Q: What does GGA-PBE give for GaAlNAs (P-6m2) (on the lattice of GaAlNP)?
A: The average distance from each atom to its closest neighbor is 2.220 angstrom and the mean bond length between the As site and its 5 nearest neighbours is 2.325 angstrom.

As measured, PbBr2 (Pnma) has a band gap of 4.1 eV (8 K, two-photon excitation spectroscopy).
Task: estimate the rVV10 result for lead bromide (PbBr2) (P3m1).
Answer: theoretical smallest valence-to-conduction band gap at the same k-point 2.224 eV

Task: estimate the LAK result for strontium indium titanium oxide (SrIn2TiO6) (R32) (remark: doubtful: it includes the strain energy of another functional's geometry).
Answer: E_form -2.36 eV atom⁻¹

Q: What does GGA-PBE give for Fe2PI (R-3m)?
A: The average DOS within approximately ±0.2 eV of the Fermi level is 1.477 states/eV per atom, the average Fermi velocity is 1.275 10⁵ m/s and the maximum spin magnetic moment on a single atom is 2.053 μB.